DFT results

Formula, Symmetry, System, measured, Theory, Remark, Result
Cd2Si2As3N, C2, -, -, HSE, doubtful: it includes the strain energy of another functional's geometry, ΔE_f -0.20 eV/atom
PtNiCuAl3, P4mm, -, -, r²SCAN, -, volume per atom 13.0 Å^3/atom
HfW2N2, Immm, -, -, HSE, -, calculated band gap E_g 0.00 eV
tetragonal PbTiO3, -, (110) in-plane biaxial strain of -1%, -, evGW0@r2SCAN, -, calculated band gap E_g 3.53 eV
Mg2Se3O, P21, on the lattice of Mg2S3O, -, DD-PBE0, -, calculated direct band gap 1.952 eV
AlB3N4, P-4m2, -, -, r²SCAN, -, volume per atom 6.9 Å^3/atom
LiTlO, R-3m, -, -, DFT-LDA, -, elastic stiffness c33 62.77 GPa; elastic stiffness c44 20.56 GPa; isotropic Poisson ratio (VRH) 0.262
Ga7NAs6, R3, constrained to the Al7NAs6 lattice, -, HISS, -, calculated band gap E_g 1.59 eV
VTi2SiC4, P3m1, -, -, r²SCAN, -, lowest optical-branch frequency at the BZ center (negative for an imaginary mode) 97.42 cm-1
Pd3PtSi8, Pm-3m, -, -, GGA-PBEsol, -, DOS near E_F (about ±0.4 eV) 0.316 states/eV per atom
La3Zn2Ga, P4/mmm, -, -, HSEsol, -, calculated band gap E_g 0.00 eV
AgSr2LaSe4, P2/m, -, -, r2SCAN+SOC, -, volume per atom 28.8 Å^3/atom
VW2, I4/mmm, -, -, r²SCAN, -, a-axis lattice constant 3.106 Å; c 9.286 Å; density 15.52 g/cc; ⟨d_NN⟩ 2.676 Å
Ag2InCl3, Immm, -, -, r²SCAN, -, mean electronic dielectric constant ε_∞ 4.576; long-wavelength index of refraction (isotropic average) 2.139
BaV2PdO8, P-3, -, -, vdW-DF2, -, calculated direct band gap 1.632 eV
Cu3N, P6322, -, "Cu3N (cubic anti-ReO3, Pm-3m): highest zone-centre phonon 629.1 cm⁻¹ (film, FTIR reflectivity and transmissivity)", r²SCAN, without LO-TO splitting, highest phonon wavenumber at q = 0 (without LO–TO splitting) 514 cm-1
In2GaP3, I-4m2, "-2.25% biaxial strain in (001), no Poisson relaxation", -, HSE, -, calculated direct band gap 1.881 eV
ordered ZnS0.6Se0.4, I-4m2, -, -, r²SCAN, -, lowest optical-branch frequency at the BZ center (negative for an imaginary mode) 59.96 cm-1; mean electronic dielectric constant ε_∞ 5.821; long-wavelength index of refraction (isotropic average) 2.413; refractive index difference n_e − n_o -0.007
ErCoSi, P4/nmm, -, -, SevenNet-0 (machine-learned potential), -, G_H 28.51 GPa; VRH Young's modulus 75.27 GPa; elastic stiffness c11 129.5 GPa; elastic stiffness c12 49.55 GPa; elastic stiffness c13 52.20 GPa; elastic stiffness c33 79.06 GPa
PbSn3S4, Cmmm, -, -, PET-OMat-S (machine-learned potential), -, volume per atom 25.5 Å^3/atom
NO2, P-1, -, "NO2 (P21/c): volume 13.54 Å³/atom (228 K, diffraction)", HSE06+D3, doubtful: two programs disagree under rVV10, volume per atom 13.5 Å^3/atom
ordered Cd0.25Zn0.75WO4, P2, -, -, GGA-PBEsol, -, lowest optical-branch frequency at the BZ center (negative for an imaginary mode) 69.19 cm-1; mean electronic dielectric constant ε_∞ 5.328; long-wavelength index of refraction (isotropic average) 2.308
Mg2CdS2Se, Cmc21, -, -, PET-OMat-S (machine-learned potential), -, volume per atom 25.2 Å^3/atom
γ-TiAl, P4/mmm, -, -, HSE, -, DOS near E_F (about ±0.2 eV) 0.553 states/eV per atom; average Fermi velocity 5.436 10⁵ m/s
ordered Mg0.25Hg0.25Zn0.5S, R3m, (0001) in-plane biaxial strain of -1.2%, -, PET-MAD-S 1.6+D3(BJ) (machine-learned potential), -, strain energy E_s 2.246 meV per atom; average of the two in-plane principal stresses (tension taken as positive) -1.414 GPa
MgSc2HfN4, P2/m, -, -, rVV10, -, calculated band gap E_g 0.00 eV
B2 NiAl, -, -, volume 11.96 Å³/atom (diffraction), DFT-LDA, -, volume per atom 11.4 Å^3/atom
Al3PAsSb, Cm, -, -, r²SCAN, -, ΔE_f -0.51 eV/atom
VCu, Pmma, -, -, MS-B86bl, doubtful: it includes the strain energy of another functional's geometry, ΔE_f 0.09 eV/atom
Cu2GaBTe4, I-4, [100] axis strained uniaxially by +0.5%, -, GGA-PBEsol, without LO-TO splitting, highest phonon wavenumber at q = 0 (without LO–TO splitting) 491 cm-1
Co2NiZnN, P4/mmm, -, -, WC, -, DOS near E_F (about ±0.2 eV) 0.939 states/eV per atom; spin polarization near the Fermi level -28.87 %; largest local magnetic moment (spin contribution) 0.829 μ_B
HfSc3Ta4Ga4, I4mm, [100] axis strained uniaxially by -3%, -, SevenNet-0 (machine-learned potential), -, lowest optical-branch frequency at the BZ center (negative for an imaginary mode) 20.79 cm-1